Computed values

Si(O)(O)–Si dimer terminated by H$_3$CO (left) and Br (right) at a strain of −1% by PBE → energy cost of strain and steric crowding 0.74 eV per dimer, ionisation energy 4.44 eV
Ce$_4$H(NH$_2$)$_3$N$_4$ (Pm) by PBEsol → volume per atom 11 Å3/atom
BaIr$_2$P$_2$ (I4/mmm) by r²SCAN → net spin moment 0.0 μ_B/atom
Ca$_3$CrN$_3$H (P6$_3$/m), (0001) facet, ISPIN = 1 by r2SCAN+rVV10 (remark: may be polar) → surface energy σ 1.1 J/m²
B2 ruthenium monosilicide, (1 0 0) facet by r²SCAN → E$_{vac}$ − E$_F$ 4.7 eV
sample of GaSe grown at 900 °C (anion share 1) with 10^18.3 Cd and 10^20.7 O dopant atoms per cubic centimeter by r2SCAN → log₁₀ of the free-hole density n$_h$ in cm⁻³ 17.71, acceptor ionization energy 0.124 eV, log10 of the solubility limit in cm⁻³ 18.04, thermodynamic supersaturation 0.350 eV
MoAs2 (Cmc21) by r²SCAN → net spin moment 0.0 μ_B/atom
TiN electrode on 1.8-nm-thick HfO$_2$ and 0.7-nm-thick SiO$_2$ with 1 Al and 2 Zr atoms in the capping plane plus 3 oxygen-plane and 4 contact-plane vacancies by r2SCAN → threshold voltage V$_{th}$ 0.0998 V, log₁₀ of the gate current density J$_g$ -3.02 A/cm², EWF 4.30 eV
Li3VO4 (Pmn21) by r²SCAN → calculated bandgap energy 4.5 eV [expt.: optical gap = 3.87 eV (single crystal, UV-visible transmission edge)]
Ba$_2$CuO$_2$Br (R-3m) by r²SCAN → volume per atom 26 Å3/atom [expt.: volume = 25.94 Å³/atom (diffraction)]
Sr2PdAs2 (Immm), (211) surface by r²SCAN → E$_{vac}$ − E$_F$ 3.4 eV
orthorhombic BaCu$_2$S$_2$ by HSE06 → calculated direct gap E$_g$^dir 2.07 eV [expt.: band gap = 2.3 eV (α)]
1.15 µm of AlGaAs2, doped to 1e15 cm⁻³ by diode avalanche simulation with ionisation coefficients from HSE06-matched PBE bands and PBE phonons → breakdown voltage V$_B$ 43.8 V
Mg$_2$Ni$_3$Si Laves phase, (10-11) facet, another termination, nonmagnetic calculation by r²SCAN → surface energy σ 1.9 J/m²
CaInN (P4/nmm) by r2SCAN+rVV10 → volume per atom 18 Å3/atom
NiRhP (P4/nmm) by r2SCAN+rVV10 → calculated bandgap energy 0.0 eV
Tl$_2$Cu$_2$GeS$_4$ (P2/c) by HSE06+D3 → volume per atom 21 Å3/atom
yttrium orthoaluminate (Imma) by TASK → calculated TASK band gap indirectness (E$_{dir}$ − E$_g$) 0.00 eV
PaSiTe (Pmma) by r²SCAN → ΔH$_f$ -0.7 eV per atom
Rb$_5$TeCl$_3$ (P4/nmm) by r2SCAN+rVV10 → ΔH$_f$ -1.9 eV per atom
LuAP (Pnma), (1 2 1) facet by r2SCAN+rVV10 → VBM depth below vacuum 6.7 eV
SrAl$_2$ (Imma) by r²SCAN → ΔH$_f$ -0.3 eV per atom
NpCdSn$_2$ (P4/mmm) by r²SCAN → net spin moment 0.0 μ_B/atom
1.05-micrometre layer of Al$_3$InP$_4$ containing 1 × 10¹⁵ dopant atoms per cubic centimetre by PBEsol → formation energy with respect to the binary compounds 8.6 meV atom⁻¹